{"formula": "Ba₃Mo₂O₉", "sg": "R-3c", "xc": "HSE06", "theoretical Eg [eV]": 4.22}
{"formula": "TlMnZrF₇", "sg": "Cmcm", "xc": "r2SCAN+U", "volume [Å³ per atom]": 15.2, "measured": "TlMnZrF7 (P21/m): volume = 15.17 Å³/atom (293 K, diffraction)"}